With optB88-vdW, we obtain for Y4SiGeS2 [I-4m2] (remark: doubtful: it includes the strain energy of another functional's geometry) a formation energy from the elements of -1.6 eV per atom.

Calculations on Rh3La2Ge [P63/mmc] with HSE06 (remark: doubtful: it includes the strain energy of another functional's geometry) yield a formation energy from the elements of -0.9 eV per atom.

Calculations on SnCa2Te3 [P-3m1] with MS1 (remark: doubtful: it includes the strain energy of another functional's geometry) yield a formation energy from the elements of -1.2 eV per atom.

Calculations on germanium selenide (GeSe) [Imm2] with LDA (remark: doubtful: it includes the strain energy of another functional's geometry) yield a formation energy from the elements of -0.1 eV per atom. As measured, GeSe (Pnma) has a formation enthalpy of -50.3 kJ/mol (298.15 K, fluorine combustion calorimetry).

With LDA, we obtain for Sn2TeSe6 [C2/m] (remark: doubtful: it includes the strain energy of another functional's geometry) a formation energy from the elements of -0.2 eV per atom.

With PET-MAD-S 1.6 (machine-learned potential), we obtain for Zn2Sn2P2BiSb [P1] a formation energy from the elements of -0.1 eV per atom.

With PBEsol, we obtain for HfSc3C2S2 [P3m1] a formation energy from the elements of -1.4 eV per atom.

With r2SCAN, we obtain for NiAs-type SnIr [P63/mmc] a formation energy from the elements of -0.3 eV per atom.

With HSE06, we obtain for CuV6P [P3] (remark: doubtful: it includes the strain energy of another functional's geometry) a formation energy from the elements of -0.3 eV per atom.

Calculations on Sn2NiFeNb2 [I-42d] with LDA yield a formation energy from the elements of -0.3 eV per atom.

Calculations on tin dioxide (SnO2) [C2/m] with HSE06 yield a formation energy from the elements of -1.6 eV per atom. Measurements on SnO2 (tetragonal, P42/mnm) find a formation enthalpy of -580.7 kJ/mol (298 K).

With AM05, we obtain for CuNi2Hf [I4/mmm] (remark: doubtful: it includes the strain energy of another functional's geometry) a formation energy from the elements of -0.4 eV per atom.

With r2SCAN, we obtain for Ba3GeO [I4/mcm] a formation energy from the elements of -1.5 eV per atom.

With SOGGA, we obtain for Sc5RbSe8 [C2/m] (remark: doubtful: it includes the strain energy of another functional's geometry) a formation energy from the elements of -1.7 eV per atom.

With r2SCAN, we obtain for PbSnCs2Se6 [P1] a formation energy from the elements of -0.7 eV per atom.

Calculations on PbAgCsF6 [P312] with HSE06 yield a formation energy from the elements of -2.1 eV per atom.

Calculations on Mo2TiHfN4 [C2/m] with LDA (remark: doubtful: it includes the strain energy of another functional's geometry) yield a formation energy from the elements of -1.5 eV per atom.

Calculations on In4Cu15 [P4/mmm] with PBEsol yield a formation energy from the elements of 0.1 eV per atom.

With SevenNet-l3i5 (machine-learned potential), we obtain for Ca4Se3 [R-3m] a formation energy from the elements of -1.6 eV per atom.

With r2SCAN, we obtain for PtSeTe [P21/m] (remark: doubtful: it includes the strain energy of another functional's geometry) a formation energy from the elements of -0.4 eV per atom.

With PET-OMat-S (machine-learned potential), we obtain for Nb2TaHfS8 [C2/m] (remark: doubtful: it includes the strain energy of another functional's geometry) a formation energy from the elements of -1.1 eV per atom.

With PBEsol, we obtain for Mn3RhSe8 [P-3m1] (remark: doubtful: it includes the strain energy of another functional's geometry) a formation energy from the elements of -0.4 eV per atom.

With PBEsol, we obtain for La3AlTl3Sn2 [Cm] a formation energy from the elements of -0.5 eV per atom.

With rMS-RPBEl, we obtain for scandium(III) sulfide (Sc2S3) [P-3m1] (remark: doubtful: it includes the strain energy of another functional's geometry) a formation energy from the elements of -1.8 eV per atom. Experiment gives Sc2S3 (Fddd) a formation enthalpy of -2.4284 eV/atom (298 K).

Calculations on HgZn3Se4 [Cm] with HSE06 yield a formation energy from the elements of -0.7 eV per atom.

With SevenNet-0 (machine-learned potential), we obtain for wurtzite zinc selenide a formation energy from the elements of -0.7 eV per atom. When ZnSe (F-43m) is measured, the formation enthalpy is -163 kJ/mol, or -0.846 eV/atom.

With MACE-MPA-0 (machine-learned potential), we obtain for nickel monoboride (NiB) [I41/amd] a formation energy from the elements of -0.2 eV per atom. As measured, NiB (Cmcm) has a formation enthalpy of -46 kJ/mol (quoted from thermochemical reference data).

Calculations on Al3PtCo2Zr3 [P-62m] with r²SCAN-L (remark: doubtful: it includes the strain energy of another functional's geometry) yield a formation energy from the elements of -0.7 eV per atom.

Calculations on Ga2NP [Pmc21] with HSE06 yield a formation energy from the elements of -0.3 eV per atom.

With MACE-MPA-0 (machine-learned potential), we obtain for Al2NiY [Cmcm] a formation energy from the elements of -0.7 eV per atom.

With MACE-MPA-0 (machine-learned potential), we obtain for CaCu3Ge4O12 [Im-3] a formation energy from the elements of -1.6 eV per atom.

With SCAN, we obtain for TiZr2HfS4O4 [C2] (remark: doubtful: it includes the strain energy of another functional's geometry) a formation energy from the elements of -2.5 eV per atom.